Simulation summary

AM05 predicts that AlI3 (P21/c) (remark: it relaxed far from the starting structure) has a volume of 262.2 Å³/atom. When it is measured, the volume is 41.17 Å³/atom (diffraction). GGA-PBE predicts that cubic Laves phase Co2Ta has a formation enthalpy of -0.23 eV per atom. HSEsol predicts that cubic NdPt2 (Fd-3m) has a unit-cell parameter a of 7.672 Å. When it is measured, a = 7.694 Å (C15 Cu2Mg type). AM05 predicts that FeSi-type OsSi (P213) has a formation enthalpy of -0.44 eV per atom. Experimentally, OsSi (P213) has a formation enthalpy of -65.2 kJ/mol (298 K). BLYP gives cubic perovskite Cl3CsSn a formation enthalpy of -1.52 eV per atom. revPBE+D3 gives tetragonal In3Ru (P4_2/mnm) a formation enthalpy of -0.09 eV per atom. BLYP predicts that C15 Al2Ca (Fd-3m) has an elastic stiffness constant C33 of 93.1 GPa, an elastic stiffness constant C44 of 31.6 GPa and an elastic stiffness constant C66 of 31.6 GPa. HISS predicts that rock salt SmTe (Fm-3m) (4f electrons in the valence, on the r2SCAN+U structure) has a calculated energy band gap of 1.44 eV. In experiments on it, the band gap is 0.63 eV.